Task: estimate the PBE+U result for Ni₂Ag₆Na₈O₉ (space group No. 147).
Answer: net magnetic moment 0.16 μB/atom

Task: estimate the r²SCAN result for MnRbSO₄ (space group No. 14).
Answer: net magnetic moment 0.00 μB/atom

Task: estimate the PBEsol result for Al₂MnReGe₂ (space group No. 115).
Answer: net magnetic moment 0.45 μB/atom

Q: What does PBE give for Cu2Sb-type MnAlGe (space group P4/nmm) (-3% uniaxial strain along [001], other dimensions held)?
A: The net magnetic moment is 0.57 μB/atom.
Experimentally, MnAlGe (P4/nmm) has a net moment of 0.567 μB/atom (extrapolated to 0 K, by magnetisation measurements, on a single crystal).

Task: estimate the LDA+U result for ilmenite-type SnMnO₃ (space group No. 148) (+1.5% biaxial strain in the (0001) plane).
Answer: net magnetic moment 0.00 μB/atom

Task: estimate the LDA result for PtMnAs (space group No. 216) (spins ferromagnetic).
Answer: net magnetic moment 1.33 μB/atom

Q: What does PBE give for K2Fe2Co (space group Cmce)?
A: The net magnetic moment is 0.00 μB/atom.

Q: What does r²SCAN give for Fe₂Ag₂CsF₇ (space group No. 139)?
A: The net magnetic moment is 0.00 μB/atom.

Q: What does PBEsol give for antiperovskite GaMn₃C (space group No. 221)?
A: The net magnetic moment is 0.78 μB/atom.
In experiments on it, the saturation moment per atom is 0.852 μB (cubic perovskite, ferromagnetic cubic phase).

Task: estimate the r²SCAN result for V₂MnPb₃O₉ (space group No. 63).
Answer: net magnetic moment 0.33 μB/atom

Q: What does r2SCAN+rVV10 give for MnBiS₃ (space group No. 12) (+0.75% biaxial strain in the (010) plane)?
A: The net magnetic moment is 0.00 μB/atom.

Task: estimate the LDA result for Fe₄As (space group No. 221).
Answer: net magnetic moment 1.85 μB/atom

Task: estimate the PBE result for Fe3Co2 (space group I4/mmm) (+0.75% biaxial strain in the (001) plane).
Answer: net magnetic moment 2.31 μB/atom

Task: estimate the PBE result for NbRuO₄ (space group No. 65) (+1.6% biaxial strain in the (100) plane).
Answer: net magnetic moment 0.17 μB/atom

Q: What does PBE+U give for Li4TiV3O10 (space group P-4m2)?
A: The net magnetic moment is 0.17 μB/atom.

Task: estimate the PBEsol result for RuTiBa₂O₆ (space group No. 25) (+2.25% shear strain between [010] and [100]).
Answer: net magnetic moment 0.03 μB/atom

Task: estimate the optB88-vdW result for Ni₂PdPt₃Co₂ (space group No. 25).
Answer: net magnetic moment 0.84 μB/atom

Task: estimate the revPBE result for Fe₂Ta (space group No. 194).
Answer: net magnetic moment 0.90 μB/atom

Task: estimate the PBEsol result for Ag₃Co (space group No. 25).
Answer: net magnetic moment 0.43 μB/atom

Task: estimate the revPBE result for Mn2BiCl (space group P3m1) (at 6 GPa).
Answer: net magnetic moment 0.00 μB/atom

Task: estimate the PBE0 result for perovskite CrLuO₃ (at 6 GPa) (remark: not the ground state).
Answer: net magnetic moment 0.60 μB/atom

Task: estimate the PBEsol result for a nanosheet of VSSe (+0.5% biaxial strain in its plane).
Answer: net magnetic moment 0.11 μB/atom

Task: estimate the r²SCAN result for VHfSr₃O₇ (space group No. 107).
Answer: net magnetic moment 0.08 μB/atom

Q: What does r²SCAN give for SnMn₂S₄ (space group No. 65) (-1.2% biaxial strain in the (001) plane)?
A: The net magnetic moment is 0.00 μB/atom.